Simulation summary

nickel aluminum phosphide Ni12AlP3 (P4/mmm, #123); HISS; cell volume per atom: 10.2 Å³/atom
LaSrO2Br (I4mm, #107); DFT-PBEsol (remark: without LO-TO splitting); maximum zone-center phonon frequency (no LO-TO splitting): 437 1/cm
C24H16S2 (P21/c, #14), P = 0.5 GPa; r²SCAN+D3(BJ); hole effective mass (harmonic mean over directions): 2.220 m₀
UAs (Fm-3m); PBEsol+SOC; magnetic moment per atom: 0.85 μB per atom
titanium chromium nitride Ti4CrN4 (I4/m, #87), under biaxial strain of +3.6% in the (001) plane; DFT-PBEsol; DOS near EF (about ±0.2 eV): 0.523 states/eV per atom; electron spin polarization in an energy window around EF: -26.04 %; maximum local spin moment: 1.459 μB; E_strain: 39.77 meV atom⁻¹; direction-averaged in-plane stress σip (positive for tension): 13.92 GPa
potassium lithium scandium bromide K2LiScBr6 (I4/m, #87), under biaxial strain of +0.75% in the (001) plane; PET-OMat-S (machine-learned potential); cell volume per atom: 30.9 Å³/atom
intermetallic CsRbAgBi (Ama2, #40); MS0; CBM effective mass: 0.21 m₀
lanthanum phosphide La2P (I4/mmm, #139), under biaxial strain of -2.25% in the (001) plane; DFT (r2SCAN); DOS near EF (about ±0.2 eV): 1.157 states/eV per atom; E_strain: 11.52 meV atom⁻¹; direction-averaged in-plane stress σip (positive for tension): -3.086 GPa
Ga5Al3As8 (Cm); TASK; calculated VBM–CBM gap: 1.89 eV
Cu2GeSe3 (Cmc21), -1.5% biaxial strain in the (010) plane; DFT-PBEsol; cell volume per atom: 20.9 Å³/atom; vs measured: unstrained Cu2GeSe3 (Cc): volume = 21.48 Å³/atom (293 K, diffraction)
barium chromium oxide BaCr2O5 (Pmmn, #59), +4.5% axial strain in the [001] direction; DFT (r2SCAN); E_strain: 3.796 meV atom⁻¹; longitudinal stress in uniaxial tension (+) or compression (−): 2.015 GPa
intermetallic TaMn4Au (F-43m, #216); DFT-PBEsol; magnetic moment per atom: 0.26 μB per atom
intermetallic VNi3AlGa (P4mm, #99); PET-OMat-S (machine-learned potential); minimum optical phonon frequency ω_min at the Γ point (imaginary modes negative): 111.6 1/cm
lutetium nickel oxide Lu2NiO4 (Fmmm, #69); PBEsol+U; magnetic moment per atom: 0.00 μB per atom
CaZnPH (R-3m, #166); HSE12; CBM effective mass: 0.40 m₀
zinc-blende cadmium selenide (F-43m, #216), +1.5% axial strain in the [111] direction; PET-OMAD-S (machine-learned potential); cell volume per atom: 28.3 Å³/atom; vs measured: unstrained CdSe (P63mc): volume = 28.05 Å³/atom (diffraction)